Q: What does PET-OMAD-S (machine-learned potential) give for Sn$_2$RhIrMg$_4$ (space group P$\bar{6}$m2)?
A: The G$_{VRH}$ is 39.03 GPa, the Young's modulus (Voigt–Reuss–Hill average) is 102.7 GPa, the C$_{11}$ is 175.5 GPa, the C$_{12}$ is 107.6 GPa, the C$_{13}$ is 39.69 GPa and the C$_{33}$ is 138.7 GPa.

Q: What does HSE12s give for C (space group Fd$\bar{3}$m) (-1.2% uniaxial strain along [111])?
A: The calculated direct band gap is 7.117 eV.
Experimentally, C (Fd-3m) has a smallest direct gap of 7.06 eV (extrapolated to 0 K, by spectroscopic ellipsometry, on type IIa diamond, or 7.14 eV by another analysis of the spectra).

Task: estimate the hybrid DFT (HSE06) result for CuAg$_2$Mg (space group I4/mmm).
Answer: C$_{13}$ 74.76 GPa, C$_{33}$ 90.81 GPa, C$_{44}$ 51.38 GPa, Voigt-Reuss-Hill Poisson ratio ν$_{VRH}$ 0.346, polycrystalline longitudinal sound velocity 3.938 km/s and transverse wave speed c$_T$ in a polycrystalline solid 1.909 km/s

Q: What does HISS give for Nb$_2$As (space group I4/mmm)?
A: The lowest zone-centre optic mode frequency (negative when imaginary) is 81.92 1/cm.

Task: estimate the r2SCAN+D3(BJ) result for ordered ScSi$_{0.5}$Ge$_{0.5}$Se$_3$ (space group R3) (-4.5% biaxial strain in the (0001) plane).
Answer: unit-cell parameter a 6.232 angstrom, unit cell dimension c 20.47 angstrom, ρ 4.808 g/cm^3, mean nearest-neighbor separation 2.369 angstrom, min. Sc–1NN distance 2.684 angstrom and longest Sc–X distance (X = first-shell neighbor) 2.717 angstrom

Q: What does AM05 give for B2 NiMn (space group Pm-3m)?
A: The total magnetic moment per atom is 2.14 μB/atom.

Q: What does hybrid DFT (HSE06) give for ScSbO$_4$ (space group Cmmm)?
A: The calculated direct band gap is 3.383 eV.

Task: estimate the hybrid DFT (HSE06) result for GeSiC (space group P3m1) (-3% uniaxial strain along [0001]).
Answer: calculated VBM–CBM gap 0.00 eV